{"formula": "Zn3Cd2S3Se2", "sg": "R3m, #160", "case": "under uniaxial strain of -1.5% in the [0001] direction", "xc": "DFT (PBEsol)", "energy relative to the unstrained cell [meV/atom]": 1.534, "uniaxial stress, positive in tension [GPa]": -1.346}
{"formula": "LaPb2", "sg": "P6/mmm", "xc": "DFT (r2SCAN)", "density of states within about 0.2 eV of the Fermi level [states/eV per atom]": 0.633}
{"formula": "In2GaP3 (indium gallium phosphide)", "sg": "Imm2, #44", "case": "+6.75% shear deformation between [010] and [001]", "xc": "DFT-LDA", "energy relative to the unstrained cell [meV/atom]": 17.08, "shear stress [GPa]": 3.504}
{"formula": "In2AlAs3", "sg": "I-4m2", "case": "-3% uniaxial strain along [110]", "xc": "rev-vdW-DF2", "lowest optical phonon at the zone centre (negative if imaginary) [cm⁻¹]": 43.90}
{"formula": "CaLa2ZrO6", "sg": "P21/c", "xc": "DFT (PBE)", "remark": "doubtful", "hole mass (harmonic mean over directions) [m_e]": 2.181}
{"formula": "CoNiF4", "sg": "Cmmm", "case": "+3.6% biaxial strain in the (001) plane", "xc": "DFT (PBE)", "lattice constant a [Å]": 6.928, "lattice constant b [Å]": 6.934, "lattice constant c [Å]": 3.057, "density [g/cm³]": 4.379, "mean distance to the nearest neighbour [Å]": 2.050, "shortest distance from Ni to its first shell of neighbours [Å]": 2.042}
{"formula": "Sr2ZrTiO6", "sg": "P4/mmm", "xc": "AM05", "calculated band gap [eV]": 1.76}
{"formula": "Co2PtO4 (cobalt platinum oxide)", "sg": "Imma, #74", "xc": "PET-OMat-S (machine-learned potential)", "remark": "not the ground state", "shear modulus (Hill average) [GPa]": 45.94, "Young's modulus (Hill average) [GPa]": 123.3, "Poisson's ratio (Hill average)": 0.342, "longitudinal speed of sound in a polycrystal [km/s]": 4.960, "transverse speed of sound in a polycrystal [km/s]": 2.430, "elastic Debye temperature [K]": 360.0}
{"formula": "HZO", "sg": "P21/c, #14", "xc": "DFT-LDA", "calculated band gap [eV]": 3.63}
{"formula": "InAlO3 (indium aluminum oxide)", "sg": "R32, #155", "case": "under biaxial strain of -1% in the (10-10) plane", "xc": "DFT (PBEsol)", "lattice constant c [Å]": 13.45, "density [g/cm³]": 6.048, "mean distance to the nearest neighbour [Å]": 1.958, "shortest distance from In to its first shell of neighbours [Å]": 2.059, "longest distance from In to its first shell of neighbours [Å]": 2.295, "strain normal to the (10-10) plane [%]": 0.871}
{"formula": "Ga2SeTe2", "case": "two-dimensional crystal, cell parameters taken from Sc2SeTe2", "xc": "DFT-LDA", "work function [eV]": 5.43}
{"formula": "CsCl-type InPd", "case": "under uniaxial strain of -0.5% in the [001] direction", "xc": "PET-MAD-S 1.6 (machine-learned potential)", "volume [Å³/atom]": 17.5}
{"formula": "gold", "experimental value": "volume = 16.96 Å³/atom (diffraction)", "xc": "DFT (PBE)", "volume [Å³/atom]": 17.9}
{"formula": "CdTeMoO6", "sg": "P-421m, #113", "xc": "rev-vdW-DF2", "hole mass (harmonic mean over directions) [m_e]": 1.832}
{"formula": "AlIn3O6", "sg": "R-3", "xc": "DFT (r2SCAN)", "electron effective mass [m_e]": 0.23}
{"formula": "VTaO4 (vanadium tantalum oxide)", "sg": "Cmmm, #65", "xc": "DFT (PBE)", "density of states within about 0.2 eV of the Fermi level [states/eV per atom]": 0.516, "spin polarisation near the Fermi level [%]": 94.57, "largest spin moment on one atom [μB]": 1.755}
{"formula": "intermetallic Ag3Cu3Sn2", "sg": "Pm, #6", "case": "under biaxial strain of +3% in the (001) plane", "xc": "MACE-MPA-0 (machine-learned potential)", "volume [Å³/atom]": 17.5}
{"formula": "Hf2Mo5N7", "sg": "C2/m", "xc": "DFT (PBE)", "density of states within about 0.4 eV of the Fermi level [states/eV per atom]": 0.487, "shear modulus (Hill average) [GPa]": 98.16, "Young's modulus (Hill average) [GPa]": 258.6}
{"formula": "Nb2Ta2OSe7", "case": "two-dimensional crystal", "xc": "DFT-LDA", "remark": "doubtful", "work function [eV]": 5.03}
{"formula": "Nb3TaAs2P2", "sg": "Cm, #8", "xc": "DFT (r2SCAN)", "lattice constant a [Å]": 12.10, "lattice constant b [Å]": 3.377, "lattice constant c [Å]": 6.819, "density [g/cm³]": 8.345, "mean distance to the nearest neighbour [Å]": 2.557, "β of the conventional cell [°]": 106.4}
{"formula": "Pb2CGe", "sg": "P63mc, #186", "xc": "DFT (PBE)", "formation energy [eV/atom]": 0.99}
{"formula": "PdPt5Ge3 (palladium platinum germanide)", "sg": "Amm2, #38", "case": "pressurized to 8 GPa", "xc": "DFT (PBEsol)", "density of states within about 0.2 eV of the Fermi level [states/eV per atom]": 0.219}
{"formula": "Ga5InNSb5", "sg": "Pmm2, #25", "xc": "DFT (PBEsol)", "density [g/cm³]": 5.835, "mean distance to the nearest neighbour [Å]": 2.523, "lattice constant a [Å]": 4.166, "lattice constant b [Å]": 4.191, "lattice constant c [Å]": 17.70, "mean distance from the N site to its 4 nearest neighbours [Å]": 2.224}
{"formula": "zinc metasilicate", "sg": "Cm, #8", "xc": "SevenNet-l3i5+D3(BJ) (machine-learned potential)", "shear modulus (Hill average) [GPa]": 48.45, "Young's modulus (Hill average) [GPa]": 128.3, "Poisson's ratio (Hill average)": 0.324, "longitudinal speed of sound in a polycrystal [km/s]": 6.293, "transverse speed of sound in a polycrystal [km/s]": 3.213, "elastic Debye temperature [K]": 497.3}